| Formula | Symmetry | Case | Method | Magnetization M [μB per atom] | experimental value |
|---|---|---|---|---|---|
| UCuAs2 | P4/nmm | +1.5% biaxial strain in the (001) plane | GGA-PBEsol | 0.52 | unstrained UCuAs2 (P4/nmm): saturation moment per atom 0.3175 μB (single crystal, magnetisation) |